DFT results

strontium lead fluoride (SrPb2F6) in P-3m1
functional: SevenNet-0 (machine-learned potential)
average volume per atom: 17.6 A^3/atom

Ni4GeSi3 in Pmm2
functional: WC
average volume per atom: 11.8 A^3/atom

TlGaSeTe in R3m
functional: PET-MAD-S 1.6+D3(BJ) (machine-learned potential)
average volume per atom: 30.2 A^3/atom

AuGaPAs in R3m
functional: DFT (PBE)
average volume per atom: 22.6 A^3/atom

strontium tin lead oxide (Sr6SnPbO2) in Fm-3m
functional: MACE-MPA-0 (machine-learned potential)
average volume per atom: 27.7 A^3/atom

θ-Al2Cu in I4/mcm
functional: EAM (force field)
average volume per atom: 14.7 A^3/atom
measured: volume = 14.96 Å³/atom (diffraction)

lithium aluminum gallium oxide (Li3AlGa2O6) in C2/m
functional: DFT (PBEsol)
average volume per atom: 8.6 A^3/atom

NaLiCoAlO4 in Cm
functional: DFT (PBEsol)
average volume per atom: 8.8 A^3/atom

zirconium tantalum carbide (Zr2TaC3) in P-3m1
functional: PET-OMat-S (machine-learned potential)
average volume per atom: 12.4 A^3/atom

barium ruthenium tin oxide (Ba2RuSnO6) in Fm-3m
functional: SevenNet-0 (machine-learned potential)
average volume per atom: 14.2 A^3/atom

ordered In0.5Ga0.5As0.5Sb0.5 in P3m1
functional: DFT (PBEsol)
average volume per atom: 28.3 A^3/atom

TaSbO5 in Pm
functional: AM05
average volume per atom: 14.1 A^3/atom

AsSbSTe2 in C2/m
functional: DFT-LDA
average volume per atom: 26.3 A^3/atom

B1 lead selenide
functional: DFT (r2SCAN)
average volume per atom: 29.4 A^3/atom
measured: volume = 28.45 Å³/atom (120 K, diffraction)

Ga2Se2Te in R-3m
functional: rev-vdW-DF2
average volume per atom: 23.8 A^3/atom
measured: Ga2Se2Te (I41md): volume = 28.26 Å³/atom (diffraction)

VSnO4 in Cmmm
functional: DFT (PBEsol)
average volume per atom: 11.0 A^3/atom